DFT results

According to LDA, P substituting for O (4-fold site) in ZnGeO3 (Pnma) (1 in 24) (remark: doubtful: it includes the strain energy of another functional's geometry) has a substitution energy of 6.8 eV.

According to HSE06, Zn on the Ga site in cubic RuPdGaAl (F4̄3m) (site fraction 1/8) (remark: doubtful: it includes the strain energy of another functional's geometry) has a substitution energy of -0.1 eV.

According to HSE06+D3(BJ), NbSe2IBr (P-1) has a calculated band gap of 1.8 eV.

According to PBEsol, monoclinic Al₄NP₃ (Cm) has a bulk modulus of 101 GPa.

According to r2SCAN+D3(BJ)-ATM, B on the Ge site (site 2 of 2) in monoclinic SnGe₃O₈ (C2) (site fraction 1/6) has a net spin moment of the cell of 1 μB and a largest spin moment on one atom of 0.359 μB.

At the HSE06 level, Sn on the Ge site (site 2 of 2) in orthorhombic La₅Ge₂Te (Fmmm) (site fraction 1/8) shows a substitution energy of 0.2 eV.

According to HSE06, the neutral Y vacancy in rhombohedral Y₆UO₁₂ (R3̄) (38-atom supercell, referenced to the pure elements) (remark: doubtful: it includes the strain energy of another functional's geometry) has a formation energy of 14.8 eV.

At the HSE06 level, Lu on the Zr site in baddeleyite (zirconium oxide) (Lu doping level: 12.5%) shows a calculated widest gap near the Fermi level of 5.153 eV and a calculated gap between filled and empty levels of 0.000 eV. In the lab, undoped ZrO2 (P21/c) shows a band gap of 5.5 eV.

At the r2SCAN level, Cu on the Ag site in monoclinic AgP₃O₈ (C2/m) (site fraction 1/4) shows a calculated widest gap near the Fermi level of 2.221 eV and a calculated gap between filled and empty levels of 2.221 eV.

According to optB88-vdW, tetragonal CaMgSi₂P₄ (I4̄) has a calculated smallest direct gap of 1.054 eV.

According to LDA, the (100) facet of orthorhombic Au₆Sn₃Bi (Cmc2₁) (9.3 Å thin film) has a density of states within about 0.2 eV of the Fermi level of 0.339 states/eV per atom.

At the PBEsol level, Pb substituting for Mn in hexagonal MnCoGe (P63/mmc) (1 in 12) shows a substitution energy of 3.4 eV.